First-principles data

According to HSE, a Cu atom occupying a Ge lattice site (Cu<sub>Ge</sub>) in post-perovskite magnesium metagermanate (1 out of 6) has a calculated widest gap near the Fermi level of 2.281 eV, a calculated gap between filled and empty levels of 0.470 eV, a net spin moment of the cell of 1 μB and a largest spin moment on one atom of 0.548 μB. Experiment gives undoped MgGeO3 (Pbca) an optical gap of 5.68 eV (polycrystal, 295 K, diffuse reflectance).

At the HSE level, neutral antisite Ga on the Sc sublattice (Ga<sub>Sc</sub>) (site 2 of 2) in Sc<sub>3</sub>Ga<sub>3</sub>Al<sub>2</sub>N<sub>8</sub> in P-4 (simulation box of 32 atoms) shows a calculated widest gap near the Fermi level of 4.129 eV and a calculated gap between filled and empty levels of 4.129 eV.

At the HSE level, a Cs atom occupying a Ba lattice site (Cs<sub>Ba</sub>) in BaP<sub>10</sub> in Cmc2<sub>1</sub> (1 out of 6) shows a calculated widest gap near the Fermi level of 1.891 eV and a calculated gap between filled and empty levels of 0.000 eV.

At the HSE level, KInP<sub>2</sub>S<sub>7</sub> in C2 shows a calculated widest gap near the Fermi level of 3.215 eV and a calculated gap between filled and empty levels of 3.215 eV.

According to r2SCAN+D3(BJ), neutral antisite Zn on the Cd sublattice (Zn<sub>Cd</sub>) (site 2 of 2) in MgCd<sub>2</sub>Zn<sub>4</sub>S<sub>7</sub> in Cm (simulation box of 28 atoms) has a calculated widest gap near the Fermi level of 2.405 eV and a calculated gap between filled and empty levels of 2.405 eV.

At the r2SCAN0 level, a P atom occupying an O lattice site (P<sub>O</sub>) (next to 4 La) in La<sub>2</sub>SnO<sub>5</sub> in Pbam (1 out of 20) shows a calculated widest gap near the Fermi level of 2.749 eV, a calculated gap between filled and empty levels of 2.749 eV, a net spin moment of the cell of 1 μB and a largest spin moment on one atom of 0.555 μB.

At the GGA-PBEsol level, a Re atom occupying a Pb lattice site (Re<sub>Pb</sub>) in rock-salt lead telluride in Fm-3m (doped with 12.5% rhenium) (remark: doubtful: the moment doesn't fit the electron count, so bands are partly filled on this k-mesh) shows a calculated widest gap near the Fermi level of 0.214 eV. When undoped PbTe (rock salt, Fm-3m) is measured, the band gap is 0.31 eV (300 K).

According to r²SCAN, a Hg atom occupying an In lattice site (Hg<sub>In</sub>) in CaInCl<sub>3</sub> in Cmcm (1 out of 6) has a calculated widest gap near the Fermi level of 2.896 eV and a calculated gap between filled and empty levels of 0.584 eV.

At the HSE12 level, an Au atom occupying a Ga lattice site (Au<sub>Ga</sub>) in hexagonal YGaO<sub>3</sub> in P6<sub>3</sub>cm (1 out of 6) shows a calculated widest gap near the Fermi level of 3.836 eV and a calculated gap between filled and empty levels of 3.836 eV.

At the HSE level, GaAl7As4Sb4 in R3m shows a calculated widest gap near the Fermi level of 1.115 eV and a calculated gap between filled and empty levels of 1.115 eV.

According to HSEsol, a K atom occupying a Na lattice site (K<sub>Na</sub>) in NaLiZnO<sub>2</sub> in P3m1 (1 out of 9) has a calculated widest gap near the Fermi level of 3.297 eV and a calculated gap between filled and empty levels of 3.297 eV.

According to GGA-PBEsol, a Ge atom occupying a Si lattice site (Ge<sub>Si</sub>) in Ba<sub>2</sub>SiS<sub>4</sub> (barium thiosilicate) in Ama2 (1 out of 4) has a calculated widest gap near the Fermi level of 2.774 eV and a calculated gap between filled and empty levels of 2.774 eV.

At the Hartree-Fock level, Cd<sub>3</sub>STe<sub>2</sub> in Imm2 shows a calculated widest gap near the Fermi level of 7.155 eV and a calculated gap between filled and empty levels of 7.155 eV.

At the r²SCAN level, a neutral vacant Pb site (Va<sub>Pb</sub>) (site 2 of 3) in MgPb<sub>6</sub>S<sub>7</sub> in P-1 (simulation box of 28 atoms) shows a calculated widest gap near the Fermi level of 1.290 eV and a calculated gap between filled and empty levels of 0.000 eV.

According to PBE0, a neutral Te vacancy (site 2 of 3) in Pb3Zn2S2Te3 in Cm (30-atom cell) has a calculated widest gap near the Fermi level of 1.521 eV and a calculated gap between filled and empty levels of 1.521 eV.

At the DD-r2SCANH level, Cd3AsI3 in Pm shows a calculated widest gap near the Fermi level of 2.343 eV and a calculated gap between filled and empty levels of 2.343 eV.

At the mBJ level, As substituting for Te in Na3TeH in P63/mmc (1 in 6) shows a calculated widest gap near the Fermi level of 3.027 eV and a calculated gap between filled and empty levels of 0.000 eV.

According to PBEsol+SOC, a neutral vacant O site (Va<sub>O</sub>) in RbLaMo<sub>2</sub>O<sub>8</sub> in P4/nnc (simulation box of 24 atoms) has a calculated widest gap near the Fermi level of 2.528 eV and a calculated gap between filled and empty levels of 1.166 eV.

According to HSE06+D3(BJ), a Br atom occupying a S lattice site (Br<sub>S</sub>) (site 3 of 6) in Sb<sub>3</sub>AsS<sub>6</sub> in P2<sub>1</sub>/m (1 out of 24) has a calculated widest gap near the Fermi level of 0.823 eV and a calculated gap between filled and empty levels of 0.000 eV.

At the GGA-PBEsol level, NaLi2LaP2 in P-3m1 shows a calculated widest gap near the Fermi level of 0.698 eV and a calculated gap between filled and empty levels of 0.698 eV.

At the r2SCAN+rVV10 level, an Ir atom occupying a S lattice site (Ir<sub>S</sub>) in 2H-gallium(II) sulfide (1 out of 16) shows a calculated widest gap near the Fermi level of 1.000 eV and a calculated gap between filled and empty levels of 0.000 eV. In experiments on undoped GaS (2H beta layered hexagonal, P63/mmc), the band gap is 2.58 eV (300 K, optical absorption).

According to HSE, neutral interstitial H (H<sub>i</sub>) in tetragonal strontium titanate in I4/mcm (simulation box of 40 atoms) (remark: doubtful) has a calculated widest gap near the Fermi level of 3.340 eV, a calculated gap between filled and empty levels of 0.000 eV, a net spin moment of the cell of 0.000 μB and a largest spin moment on one atom of 0.054 μB. In experiments on SrTiO3 (perovskite, I4/mcm), the band gap is 3.25 eV (single crystal, 8 K, time-gated photoluminescence).

At the DD-r2SCANH level, CsRbBr<sub>2</sub>F<sub>2</sub> in I4mm shows a calculated widest gap near the Fermi level of 5.803 eV and a calculated gap between filled and empty levels of 5.803 eV.

At the GGA-PBEsol level, Li substituting for Ge in MgLa2GeO6 in R-3 (1 in 4) shows a calculated widest gap near the Fermi level of 4.216 eV and a calculated gap between filled and empty levels of 0.000 eV.

According to HSE, a neutral vacant S site (Va<sub>S</sub>) (next to 1 Ag, 1 Y and 2 Zr) in YAgZrS<sub>4</sub> in Imma (simulation box of 28 atoms) has a calculated widest gap near the Fermi level of 1.455 eV and a calculated gap between filled and empty levels of 1.455 eV.

At the HSE level, a Sb atom occupying a Pb lattice site (Sb<sub>Pb</sub>) in a sheet of CaPb<sub>2</sub>O<sub>2</sub>Cl<sub>2</sub> (1 out of 10) shows a calculated widest gap near the Fermi level of 2.293 eV, a calculated gap between filled and empty levels of 1.661 eV and a net spin moment of the cell of 1 μB.

At the HSE level, a P atom occupying a Te lattice site (P<sub>Te</sub>) (next to 2 Mg and 2 Zn) in MgZn<sub>3</sub>Se<sub>2</sub>Te<sub>2</sub> in Cm (doped with 25% phosphorus) shows a calculated widest gap near the Fermi level of 1.416 eV and a calculated gap between filled and empty levels of 0.000 eV.

According to HISS, MgIn2GeO6 in R3 has a calculated widest gap near the Fermi level of 4.877 eV and a calculated gap between filled and empty levels of 4.877 eV.

According to DD-RSH-CAM, Hg<sub>2</sub>Zn<sub>5</sub>S<sub>6</sub>Se in P1 has a calculated widest gap near the Fermi level of 2.205 eV and a calculated gap between filled and empty levels of 2.205 eV.

At the r²SCAN level, a neutral Cd-on-Te antisite in Cd4SSeTe2 in Amm2 (32-atom cell) shows a calculated widest gap near the Fermi level of 0.789 eV and a calculated gap between filled and empty levels of 0.789 eV.

According to DD-r2SCANH, neutral antisite Tl on the Rb sublattice (Tl<sub>Rb</sub>) in RbTlS in R3m (simulation box of 36 atoms) has a calculated widest gap near the Fermi level of 2.865 eV and a calculated gap between filled and empty levels of 2.865 eV.

At the HSE level, MgZn<sub>4</sub>S<sub>3</sub>Te<sub>2</sub> in R3m shows a calculated widest gap near the Fermi level of 1.320 eV and a calculated gap between filled and empty levels of 1.320 eV.